Computed values

Ga2Li2Se3Te (C2) was studied in DFT-HSE06 (remark: without LO-TO splitting), where its highest Γ-point phonon frequency equals 336 cm^-1.

Ti2MoPd3Ge3 (Amm2) was studied in DFT-PBEsol, where its formation energy equals -0.57 eV per atom.

Within DFT-r2SCAN, LT-PtTiGe (at 6 GPa) is found to have a lattice constant a of 5.885 Å, a calculated density of 10.29 g/cm³, an avg. NN distance r_NN of 2.548 Å, a d_min(Ge–first shell) of 2.548 Å, a longest Ge bond length in the first coordination shell of 2.548 Å and a volume change of -3.251 %. Experimentally, PtTiGe (F-43m) at ambient pressure has a = 5.935 Å (powder, diffraction).

Within DFT-r2SCAN, Au2CdI4 (P-42m) is found to have a cell volume per atom of 37.1 Å³/atom.

Within GW (G0W0@r²SCAN), BeCd3S3Te (R3m) is found to have a calculated direct gap E_g,dir of 2.258 eV.

Within Stillinger-Weber (force field), Hg4S2SeTe (Cm) is found to have a cell volume per atom of 27.8 Å³/atom.

Within mBEEF, In2TeSe (R3m) (remark: doubtful: it includes the strain energy of another functional's geometry) is found to have a formation energy of -0.48 eV per atom.

Within DFT-PBEsol, Al2Pt5La (I4/mmm) is found to have a density of states within about 0.2 eV of the Fermi energy of 0.277 states/eV per atom.